Task: estimate the r2SCAN+rVV10 result for Ba2Cu2ThSe5 (C2/m, no. 12).
Answer: total magnetic moment per atom 0.00 Bohr magnetons per atom

Task: estimate the r2SCAN+U+rVV10 result for Cs3CoBr5 (I4/mcm, no. 140).
Answer: volume 37.7 A^3/atom
Experimentally, it has a volume of 37.39 Å³/atom (diffraction).

Q: What does r2SCAN+U give for Cu4Co5O9 (Cm, no. 8)?
A: The density is 6.50 g/cm3 and the energy above the convex hull of competing phases is 72 meV atom⁻¹.

Task: estimate the r2SCAN result for HfNbGaC (R3m, no. 160).
Answer: total magnetic moment per atom 0.00 Bohr magnetons per atom

Task: estimate the HSE06 result for CsPaF6 (R-3, no. 148).
Answer: calculated energy gap 6.73 eV

Q: What does r2SCAN+rVV10 give for Cs3FeO3 (P21/m, no. 11) (remark: the magnetic order is undecided)?
A: The total magnetic moment per atom is 0.43 Bohr magnetons per atom.

Q: What does r2SCAN give for V4Co4Ge5 (P-43m, no. 215)?
A: The total magnetic moment per atom is 0.15 Bohr magnetons per atom.

Q: What does HSE06 give for Cs2K2OI2 (I4/mmm, no. 139)?
A: The calculated energy gap is 2.73 eV.

Q: What does r2SCAN+rVV10 give for PtSeS (Pca21)?
A: The density is 7.91 g/cm3, the energy above the convex hull of competing phases is 115 meV atom⁻¹ and the E_coh is 4.30 eV atom⁻¹.

Task: estimate the a study of an altermagnet's splitting in HSE06 (with r2SCAN+U's k-mesh correction) result for MnTaO3F (Pc) (remark: from a coarse k-mesh).
Answer: average altermagnetic spin splitting (HSE06) 0.063 eV

Q: What does rev-vdW-DF2 give for GaTeCl7 (P3, no. 143)?
A: The density is 2.51 g/cm3 and the energy above the convex hull of competing phases is 24 meV atom⁻¹.

Task: estimate the PBE result for LiNbRh2 (Fm-3m, no. 225).
Answer: volume 14.4 A^3/atom